Computed values

Compound	Space group	System	Theory	Remark	Result	measured
tetragonal MgTa2O6 (001) surface	P42/mnm	d_slab = 4.6 Å	LDA	-	electron affinity 6.02 eV	-
Cd3ZnTe4	P3m1	neutral Cd-on-Zn antisite, 32-atom cell	HSE06@PBE	-	calculated widest gap near the Fermi level 1.334 eV; calculated gap between filled and empty levels 1.334 eV	-
hexagonal ordered W0.5Mo0.5Se2	P-6m2	neutral tungsten vacancy, supercell size: 24 atoms, reference: pure elements	LDA	doubtful: it includes the strain energy of another functional's geometry	formation energy 4.86 eV	-
tetragonal FeCoPd	I4mm	-	EAM (force field)	-	shear modulus (Hill average) 44.97 GPa; Young's modulus (Hill average) 123.7 GPa; elastic constant C11 257.9 GPa; elastic constant C12 112.9 GPa; elastic constant C13 160.4 GPa; elastic constant C33 159.3 GPa	-
monoclinic CaMgC2N4 (010) surface	C2/m	d_slab = 6.9 Å	GGA-PBEsol	-	ionization potential 5.01 eV	-
CuPt-ordered In0.5Al0.5P	R3m	-	PET-OMat-S (machine-learned potential)	-	formation energy -0.40 eV per atom	-
Zr4Sc2GaTe2	Amm2	-	GGA-PBEsol	-	calculated band gap 0.00 eV	-
Ni	Fm-3m	(111) surface, 6.0 Å film	GGA-PBEsol	-	density of states within about 0.2 eV of the Fermi level 1.867 states/eV per atom; spin polarisation near the Fermi level -82.92 %; largest spin moment on one atom 0.725 μB	-
BaGaSn4	P3m1	-	WC	doubtful: it includes the strain energy of another functional's geometry	energy of mixing from BaSn5 and BaGa5 in the P6/mmm structure 24.71 meV/atom	-
SnGeSi4O12	C2	-	GGA-PBEsol	-	formation energy -2.41 eV per atom	-
In3Sb3SeS2Te6	-	sheet	PBEsol+D3	-	calculated band gap 0.52 eV	-
tetragonal YScInN3	I4mm	silicon substituting for nitrogen (next to 4 In, 1 Sc and 1 Y), 1/15 substitution	rev-vdW-DF2	-	net spin moment of the cell 0.994 μB; largest spin moment on one atom 0.194 μB	-
trigonal ordered HgS0.5Se0.5 (11-20) surface	P3m1	d_slab = 4.3 Å	GGA-PBE	doubtful: it includes the strain energy of another functional's geometry	surface energy 0.08 J/m²	-
monoclinic LaYTa2O8	P2	neutral oxygen self-interstitial, 24 atoms per supercell	GGA-PBEsol	-	largest shift of a host atom 0.751 Å	-
RhGe	Pnma	-	PET-MAD-S 1.6 (machine-learned potential)	-	formation energy -0.57 eV per atom	formation enthalpy -113.8 kJ/mol (direct synthesis calorimetry)
tetragonal TiTaRuCo	P4mm	nickel substituting for cobalt, 25% Ni doping	GGA-PBEsol	-	density of states within about 0.4 eV of the Fermi level 0.878 states/eV per atom; spin polarisation near the Fermi level 5.55 %; net spin moment of the cell 3.409 μB; largest spin moment on one atom 1.006 μB	-